Calculated properties

Measurements on PbIr (P63/mmc) find a volume of 19.21 Å³/atom (diffraction). PbIr [Cmcm, no. 63] was studied in PBEsol, where its volume equals 20.7 Å³ per atom.

Within r2SCAN, NiAs-type SnIr [P6_3/mmc, no. 194] is found to have a calculated band gap of 0.00 eV.

Zn3MgTe4 [R3m, no. 160] was studied in PBEsol, where its lowest optical phonon at the zone centre (negative if imaginary) equals 29.48 cm⁻¹.

Within r2SCAN, Sn2SiGe2 [R3m, no. 160] (under 6 GPa) (remark: without LO-TO splitting) is found to have a highest zone-center phonon frequency of 402 cm⁻¹.

WTa3As4 [C2, no. 5] was studied in r2SCAN, where its mean distance from the W site to its 6 nearest neighbours equals 2.593 Å.

niggliite (SnPt) was studied in LDA, where its density of states within about 0.2 eV of the Fermi level equals 0.356 states/eV per atom and its mean Fermi velocity equals 9.948 10⁵ m/s.

Within r2SCAN, Al [Pm-3n, no. 223] is found to have a density of states within about 0.2 eV of the Fermi level of 0.381 states/eV per atom.

MgCd2SeTe2 [Imm2, no. 44] was studied in r2SCAN, where its mean electron effective mass equals 0.13 electron masses.